crystal  space group  system  method  remark  result  lab value
Mg2InAl3O8  C2/m  -  CAM-B3LYP  -  calculated largest spacing between adjacent energy levels near the Fermi level 8.695 eV; calculated HOMO-LUMO energy gap ΔE_HL 8.695 eV  -
MgO2  Pa-3  Y substituting for Mg, 1 in 16  DFT-HSE06  -  calculated largest spacing between adjacent energy levels near the Fermi level 4.655 eV; calculated HOMO-LUMO energy gap ΔE_HL 0.000 eV; total magnetic moment per cell 1 Bohr magnetons; largest atomic spin magnetic moment 0.074 Bohr magnetons  MgO2 (Pa-3): optical gap 4.41 eV (nanostructure, UV-Vis absorption)
CaB2N4H16  C2/m  -  HSE06+D3(BJ)  -  calculated largest spacing between adjacent energy levels near the Fermi level 7.156 eV; calculated HOMO-LUMO energy gap ΔE_HL 7.156 eV  -
In7P4As3  R3m  gallium atom occupying an indium lattice site (Ga_In) (site 1 of 7), 1 out of 21  DFT-r2SCAN  -  calculated largest spacing between adjacent energy levels near the Fermi level 0.558 eV; calculated HOMO-LUMO energy gap ΔE_HL 0.558 eV  -
Pb6SnS7  Immm  neutral tin antisite on the lead site (Sn_Pb) (site 3 of 3), supercell of 28 atoms  HISS+SOC  -  calculated largest spacing between adjacent energy levels near the Fermi level 0.272 eV; calculated HOMO-LUMO energy gap ΔE_HL 0.272 eV  -
beta-BiNbO4  -  gadolinium atom occupying a bismuth lattice site (Gd_Bi) (6-fold site), 1 out of 4  DD-r2SCANH  -  calculated largest spacing between adjacent energy levels near the Fermi level 4.065 eV; calculated HOMO-LUMO energy gap ΔE_HL 4.065 eV; total magnetic moment per cell 7 Bohr magnetons; largest atomic spin magnetic moment 6.939 Bohr magnetons  undoped BiNbO4 (P-1): band gap 3.36 eV (powder, diffuse reflectance)
SnGeSi10  Pmm2  -  HISS  -  calculated largest spacing between adjacent energy levels near the Fermi level 1.037 eV; calculated HOMO-LUMO energy gap ΔE_HL 1.037 eV  -
Cd3ZnTe4  Pm  -  CAM-B3LYP  -  calculated largest spacing between adjacent energy levels near the Fermi level 4.108 eV; calculated HOMO-LUMO energy gap ΔE_HL 4.108 eV  -
Sc3In2AlN6  Amm2  -  PBE0  -  calculated largest spacing between adjacent energy levels near the Fermi level 2.676 eV; calculated HOMO-LUMO energy gap ΔE_HL 2.676 eV  -
PtGeS2Se  C2/m  phosphorus atom occupying a sulfur lattice site (P_S) (2-fold site), P doping level: 5%  DFT-r2SCAN  -  calculated largest spacing between adjacent energy levels near the Fermi level 0.565 eV; calculated HOMO-LUMO energy gap ΔE_HL 0.565 eV  -
brownmillerite Ca2Al2O5  -  tungsten atom occupying an aluminum lattice site (W_Al) (4-fold site), 1 out of 8  DFT-HSE06  -  calculated largest spacing between adjacent energy levels near the Fermi level 1.963 eV; calculated HOMO-LUMO energy gap ΔE_HL 1.963 eV; total magnetic moment per cell 1 Bohr magnetons  -
Y2Sc3In2N7  R3m  zirconium atom occupying a scandium lattice site (Zr_Sc) (site 3 of 3), 1 out of 9  DFT-HSE06  -  calculated largest spacing between adjacent energy levels near the Fermi level 1.395 eV; calculated HOMO-LUMO energy gap ΔE_HL 0.000 eV  -
BaZrWN4  P21/m  neutral Zr vacancy, 28-atom cell  DD-RSH-CAM  -  calculated largest spacing between adjacent energy levels near the Fermi level 1.812 eV; calculated HOMO-LUMO energy gap ΔE_HL 1.812 eV; total magnetic moment per cell 0.000 Bohr magnetons; largest atomic spin magnetic moment 0.680 Bohr magnetons  -
La3TaO7  P-1  N substituting for O (site 6 of 7), 1 in 28  DFT-r2SCAN  doubtful  calculated largest spacing between adjacent energy levels near the Fermi level 1.968 eV  undoped La3TaO7 (orthorhombic weberite, Cmcm): band gap 4.6 eV
ceria (CeO2)  Fm-3m  H substituting for O, 1 in 32  DFT-HSE06  -  calculated largest spacing between adjacent energy levels near the Fermi level 3.226 eV; calculated HOMO-LUMO energy gap ΔE_HL 0.000 eV; total magnetic moment per cell 1 Bohr magnetons; largest atomic spin magnetic moment 0.088 Bohr magnetons  undoped CeO2 (Fm-3m): band gap 3.19 eV
RbLaS2  R-3m  neutral lanthanum monovacancy (V_La), supercell of 28 atoms  r2SCAN0  -  calculated largest spacing between adjacent energy levels near the Fermi level 2.927 eV; calculated HOMO-LUMO energy gap ΔE_HL 1.362 eV; total magnetic moment per cell 3 Bohr magnetons; largest atomic spin magnetic moment 0.302 Bohr magnetons  RbLaS2 (R-3m): band gap 3.84 eV (doped, band edge in photoluminescence excitation)
InGaPAs  P-4m2  -  PBEsol+D3(BJ)  -  calculated largest spacing between adjacent energy levels near the Fermi level 0.461 eV; calculated HOMO-LUMO energy gap ΔE_HL 0.461 eV  -
BaAl2Te4  P4/nbm  rubidium atom occupying a barium lattice site (Rb_Ba), 1 out of 4  DFT-PBEsol  -  calculated largest spacing between adjacent energy levels near the Fermi level 1.498 eV; calculated HOMO-LUMO energy gap ΔE_HL 0.000 eV  -
SrLaFeSnO6  Pc  neutral oxygen monovacancy (V_O) (site 4 of 6), supercell of 40 atoms  HISS  not the ground state  calculated largest spacing between adjacent energy levels near the Fermi level 2.392 eV; calculated HOMO-LUMO energy gap ΔE_HL 2.392 eV; total magnetic moment per cell 20 Bohr magnetons; largest atomic spin magnetic moment 4.210 Bohr magnetons  -
GaAs  -  antimony atom occupying a gallium lattice site (Sb_Ga), Sb doping level: 3.7%  DFT-r2SCAN  doubtful: the k-mesh, or the interpolation on it, may be too coarse  calculated largest spacing between adjacent energy levels near the Fermi level 0.302 eV  undoped GaAs (sphalerite, F-43m): band gap 1.43 eV (at Γ)
Li8Mn4Br15Cl  Imm2  -  HSEsol  -  calculated largest spacing between adjacent energy levels near the Fermi level 4.359 eV; calculated HOMO-LUMO energy gap ΔE_HL 4.359 eV; largest atomic spin magnetic moment 4.653 Bohr magnetons  -
BaTeI  C2/m  neutral barium monovacancy (V_Ba), supercell of 30 atoms  DFT-HSE06  -  calculated largest spacing between adjacent energy levels near the Fermi level 1.931 eV; calculated HOMO-LUMO energy gap ΔE_HL 1.931 eV  -
Cr3GaTiSe8  R3m  -  DFT-HSE06  -  calculated largest spacing between adjacent energy levels near the Fermi level 0.707 eV; calculated HOMO-LUMO energy gap ΔE_HL 0.707 eV; largest atomic spin magnetic moment 3.145 Bohr magnetons  -
Cs3SbTe3  R3m  zinc atom occupying an antimony lattice site (Zn_Sb), 1 out of 4  DFT-HSE06  -  calculated largest spacing between adjacent energy levels near the Fermi level 1.775 eV; total magnetic moment per cell 1 Bohr magnetons; largest atomic spin magnetic moment 0.125 Bohr magnetons  -